DFT results

When RbIrSe2 (R-3m, No. 166) is calculated with PET-OMAD-S (machine-learned potential), the Voigt–Reuss–Hill shear modulus is 32.75 GPa, the VRH-averaged elastic modulus E is 84.34 GPa, the elastic constant C11 is 134.9 GPa, the elastic constant C12 is 42.29 GPa, the elastic constant C13 is 43.83 GPa and the elastic constant C33 is 82.01 GPa.

We ran DFT-PBEsol on CuIn3Sb2S2 (P-4m2, No. 115) and found that its average volume per atom is 27 Å^3/atom.

When Ba2AuAs (R-3m, No. 166) is calculated with DFT-PBEsol, the bulk modulus K is 28 GPa.

We ran DFT-HSE06 on ScInZr4N6 (C2/m, No. 12) and found that its computed band gap is 0.0 eV.

We ran DFT-PBEsol on InTi3Ag2 (P4/mmm) and found that its DOS within ~0.4 eV of E_F is 1.151 states/eV per atom, its spin polarization ratio near the Fermi energy is 0.02 %, its maximum phonon frequency at Γ (simulation cell) is 260.2 cm^-1 and its maximum site-projected spin moment is 0.705 Bohr magnetons.

We ran LDA (VWN) on NiAlP (F-43m, No. 216) and found that its DOS within ~0.2 eV of E_F is 0.189 states/eV per atom and its average Fermi velocity is 4.945 10⁵ m/s.

When lanthanum dibromide (R3m, No. 160) (+1.2% biaxial strain in the (0001) plane) is calculated with optB88-vdW (remark: doubtful: the average over energy may be far from the value at the Fermi level itself, and can even change the other way), the DOS within ~0.2 eV of E_F is 1.561 states/eV per atom.

We ran DFT (LDA) on MgBeSn2P2As2 (P1) (remark: doubtful: it includes the strain energy of another functional's geometry) and found that its mixing enthalpy with respect to Cc BeSnPAs and Cc MgSnPAs is 17.90 meV per atom.

We ran DFT-r2SCAN on TaRuNiAl (F-43m, No. 216) and found that its average volume per atom is 14 Å^3/atom.

We ran r2SCAN+D3(BJ) on Zn4SnGeO8 (C2/m, No. 12) (remark: doubtful) and found that its hole effective mass (harmonic mean over directions) is 1.223 m_0.

When RbRhTe2 (R-3m, No. 166) is calculated with PBEsol0, the computed minimum direct band gap is 1.897 eV.

When 4H-tin disulfide (+5.4% shear strain between [0001] and [1-100]) is calculated with HSE06+D3, the computed band gap is 2.3 eV. As measured, unstrained SnS2 (4-layer polytype, P63mc) has a band gap of 2.22 eV (optical absorption).

When Ga3BP4 (R3m, No. 160) (at 10 GPa) is calculated with DFT-HSE06, the computed band gap is 1.4 eV.

When Ge3SeS5 (R3, No. 146) (on the lattice of Pt3SeS5) is calculated with r2SCAN+D3(BJ), the average nearest-neighbor distance is 2.437 Å and the average nearest-neighbor distance at the 6-coordinate Ge site is 2.461 Å.

When Ti2Zn2InGa (P-6m2, No. 187) is calculated with DFT-PBEsol, the DOS within ~0.2 eV of E_F is 0.350 states/eV per atom, the Voigt–Reuss–Hill shear modulus is 72.21 GPa, the VRH-averaged elastic modulus E is 178.8 GPa, the elastic constant C11 is 213.9 GPa, the elastic constant C12 is 93.37 GPa and the elastic constant C13 is 54.47 GPa.

We ran DFT-r2SCAN on CaFe2O4-type strontium indate (+0.8% biaxial strain in the (001) plane) and found that its average volume per atom is 13 Å^3/atom. In the lab, unstrained SrIn2O4 (Pnma) shows a volume of 13.10 Å³/atom (diffraction).

We ran HISS on BePbGe2P4 (I-4, No. 82) (on the lattice of BeCdGe2P4) and found that its DOS within ~0.2 eV of E_F is 0.354 states/eV per atom.

When CsRbH2 (R3m, No. 160) is calculated with optB88-vdW, the bulk modulus K is 12 GPa.

We ran DFT-r2SCAN on SrLaAg2Ga2 (P-3m1, No. 164) and found that its average volume per atom is 25 Å^3/atom.

When BaSr2Mg2O5 (C2/m, No. 12) is calculated with DFT-r2SCAN, the lowest zone-centre optic mode frequency (negative when imaginary) is -163.0 cm^-1, the ⟨ε_∞⟩ is 3.656 and the isotropically averaged refractive index n(λ → ∞) is 1.912.

We ran PET-OMat-S (machine-learned potential) on Al3InTe4 (I-42m, No. 121) and found that its formation energy from the elements is -0.1 eV/atom.

When KInTe2 (I4/mcm, No. 140) (on the lattice of TlInTe2) is calculated with DFT-PBEsol, the average nearest-neighbor distance is 2.998 Å and the average nearest-neighbor distance at the 10-coordinate K site is 3.558 Å.

When Ba2V2Se2OF2 (I4/mmm, No. 139) (-1.5% uniaxial strain along [100]) is calculated with DFT-HSE06 (remark: not the ground state), the average volume per atom is 19 Å^3/atom.

We ran DFT-r2SCAN on GdIr2Ga2 (I4/mmm, No. 139) and found that its average volume per atom is 18 Å^3/atom.

We ran DFT-PBEsol on MgZn2Se3 (P3m1, No. 156) and found that its average volume per atom is 24 Å^3/atom.

We ran DFT-PBEsol on CoCuW2P4 (P-3m1, No. 164) and found that its average volume per atom is 13 Å^3/atom.

We ran DFT-HSE06 on titanium orthosilicate (I4_1md, No. 109) and found that its average volume per atom is 9 Å^3/atom.

When Mg5SSeTe3 (R3m, No. 160) is calculated with DFT-HSE06, the computed band gap is 2.5 eV.

When Hf2SiGe (Pmn2_1, No. 31) is calculated with OFR2, the DOS within ~0.4 eV of E_F is 0.261 states/eV per atom and the mixing enthalpy with respect to Pnma HfSi and Pnma HfGe is 11.24 meV per atom.

When Cd4HgZnSe6 (P3m1) is calculated with RS-DDH, the computed minimum direct band gap is 1.066 eV.

When Au5In (P-62m, No. 189) is calculated with DFT-PBEsol, the ρ is 17.33 g cm⁻³, the average nearest-neighbor distance is 2.913 Å, the unit cell dimension a is 5.049 Å, the unit cell dimension c is 4.773 Å and the average nearest-neighbor distance at the 12-coordinate Au site is 2.917 Å.

We ran TM on Pt6Al2B (Fm-3m) and found that its DOS within ~0.2 eV of E_F is 0.458 states/eV per atom.